Simulation summary

With r2SCAN meta-GGA, we obtain for orthorhombic Eu$_4$Cr$_2$N$_5$H$_3$ in Pmmm, #47 a bulk modulus K of 135 GPa.
Calculations on orthorhombic NiTa$_2$Se$_2$S$_3$ in Cmcm, #63 with r2SCAN+rVV10 yield a volume per atom of 21 Å³/atom.
With r2SCAN meta-GGA, we obtain for hexagonal BaAgSb in P6$_3$/mmc, #194 an ε$_∞$ (r2SCAN) of 12.49.
With r2SCAN+rVV10, we obtain for LiMn3VN4 in P-43m a calculated band-gap energy of 0.3 eV.
Calculations on SrBiO3 in R-3 with HSE06 hybrid DFT yield a volume per atom of 16 Å³/atom. In experiments on SrBiO3 (P21/c), the volume is 15.38 Å³/atom (diffraction).
With r2SCAN meta-GGA, we obtain for NaBaSb in P-62m an ε$_∞$ (r2SCAN) of 8.24.
Calculations on orthorhombic Rb$_5$GdS$_4$ in Pmmn, #59 with DFT (PBE) yield a highest magnetic moment on any atom of 6.90 μ_B, a saturation magnetisation μ_0M_s of 0.20 T and a ferromagnetic stabilization energy relative to the lowest competing magnetic order of 0.0 meV per magnetic atom.
Calculations on monoclinic TlAuS$_2$ in P2$_1$/c, #14 with r2SCAN meta-GGA yield a calculated direct gap E$_g$^dir of 0.60 eV.
With r2SCAN meta-GGA, we obtain for orthorhombic Zr$_8$Ti in Pmmm, #47 a net spin moment of 0.0 μ_B/atom.
With DFT (PBE), we obtain for cubic LuIr$_5$ in F$\bar{4}$3m, #216 a calculated density of 18.89 g/cm3, a decomposition energy (negative if stable) of 368 meV per atom, an E$_{coh}$ per atom of 6.84 eV atom⁻¹ and an electronic density of states at the Fermi level N(E$_F$) of 1.50 per eV per atom.
With r2SCAN+rVV10, we obtain for hexagonal YCoSn in P$\bar{6}$2m, #189 a modulus of elasticity in shear of 44 GPa and an elastic modulus (E) of 115 GPa.
Calculations on monoclinic LiCrCl$_3$ in Cc, #9 with r2SCAN+U yield a calculated density of 2.71 g/cm3.
Calculations on Tl2MoBr4 in P4/mmm (element: Mo) with PBEsol+U+V (U and V by linear response) yield a largest magnetic moment on any atom calculated with PBEsol+U+V of 2.88 μ_B.
With DFT (PBE), we obtain for cubic PdAsS in P2$_1$3, #198 a volume per atom of 18 Å³/atom. In experiments on it, the volume is 17.56 Å³/atom (diffraction).
With r2SCAN meta-GGA, we obtain for rhombohedral LaRe$_2$Ni$_9$ in R$\bar{3}$m, #166 (no spin) an E$_{form}$ of 0.0 eV atom⁻¹.
Calculations on cubic CaCu$_3$Ge$_4$O$_{12}$ in Im$\bar{3}$, #204 with DFT (PBE) yield a calculated band-gap energy of 1.0 eV.
Calculations on orthorhombic Ba$_2$Pb in Pnma, #62 with DFT (PBE) yield an E$_{form}$ of -0.6 eV atom⁻¹. In the lab, it shows a formation enthalpy of -0.694 eV/atom.
With r2SCAN+U+rVV10, we obtain for tetragonal Rb$_2$NaMnCl$_6$ in I4/mmm, #139 a calculated density of 2.96 g/cm3 and a decomposition energy (negative if stable) of 14 meV per atom.
With r2SCAN+rVV10, we obtain for rhombohedral Hg$_2$PtF$_6$ in R$\bar{3}$, #148 a net spin moment of 0.0 μ_B/atom.
Calculations on orthorhombic LuZrHgGa$_2$ in Cmmm, #65 with r2SCAN meta-GGA yield a net spin moment of 0.0 μ_B/atom.
Calculations on monoclinic Na$_2$CrCl$_4$ in P2$_1$/c, #14 with r2SCAN+U+rVV10 yield a calculated density of 2.59 g/cm3 and a decomposition energy (negative if stable) of 3 meV per atom.
With HSE06 hybrid DFT, we obtain for cubic KBaHgBi in F$\bar{4}$3m, #216 a calculated direct gap E$_g$^dir of 1.31 eV and a calculated density of 6.46 g/cm3.
With r2SCAN+U, we obtain for rhombohedral Na$_2$CrMoO$_4$ in R$\bar{3}$m, #166 a highest magnetic moment on any atom of 2.48 μ_B, a saturation magnetisation μ_0M_s of 0.00 T and a ferromagnetic stabilization energy relative to the lowest competing magnetic order of -127 meV per magnetic atom.
With DFT (PBEsol), we obtain for tetragonal BiZnO$_2$Cl in P4mm, #99 (compare: mixture) a GGA-PBEsol atomic volume of 17.59 Å³/atom and a PBEsol formation enthalpy ΔH$_f$ at 0 K of -1.358 eV atom⁻¹.